{"compound": "Cd6As3Bi", "space_group": "R-3m", "method": "MACE-MPA-0 (machine-learned potential)", "formation energy [eV/atom]": 0.08}
{"compound": "Al2 Co1 Ir1", "space_group": "P4/mmm", "method": "vdW-DF", "remark": "doubtful: it includes the strain energy of another functional's geometry", "formation energy [eV/atom]": -0.74}
{"compound": "In3Ga2PAs4", "space_group": "R3m", "method": "PET-OMat-S (machine-learned potential)", "formation energy [eV/atom]": -0.25}
{"compound": "Ba2 Ga1 O6 Ta1", "space_group": "P4/mmm", "method": "GGA-PBEsol", "formation energy [eV/atom]": -2.80}
{"compound": "Mg2Zn3O5", "space_group": "Imm2", "method": "r²SCAN", "remark": "doubtful: it includes the strain energy of another functional's geometry", "formation energy [eV/atom]": -2.16}
{"compound": "TaSiC2", "space_group": "P3m1", "method": "GGA-PBE", "remark": "doubtful: it includes the strain energy of another functional's geometry", "formation energy [eV/atom]": -0.03}
{"compound": "Mg2 Pt1", "space_group": "P6_222", "method": "PW91", "remark": "doubtful: it includes the strain energy of another functional's geometry", "formation energy [eV/atom]": -0.70, "measured": "Mg2 Pt1 (I4/mcm): formation enthalpy = -196 kJ/mol, or -0.676 eV per atom (at 298 K, by solution calorimetry)"}
{"compound": "La3TiAl2O9", "space_group": "P4/mmm", "method": "RPBE", "remark": "doubtful: it includes the strain energy of another functional's geometry", "formation energy [eV/atom]": -3.03}
{"compound": "Mg3 S1 Te2", "space_group": "P-3m1", "method": "MACE-MPA-0 (machine-learned potential)", "formation energy [eV/atom]": -0.96}
{"compound": "Ba3 Ge2", "space_group": "P4_32_12", "method": "PET-OMAD-S (machine-learned potential)", "formation energy [eV/atom]": -0.56}
{"compound": "As2 In7 P5", "space_group": "C2", "system": "C2 order with 43% unlike pairs", "method": "GGA-PBE", "remark": "doubtful: it includes the strain energy of another functional's geometry", "formation energy [eV/atom]": -0.25}
{"compound": "Ni4N", "space_group": "R-3m", "method": "GGA-PBE", "formation energy [eV/atom]": 0.29}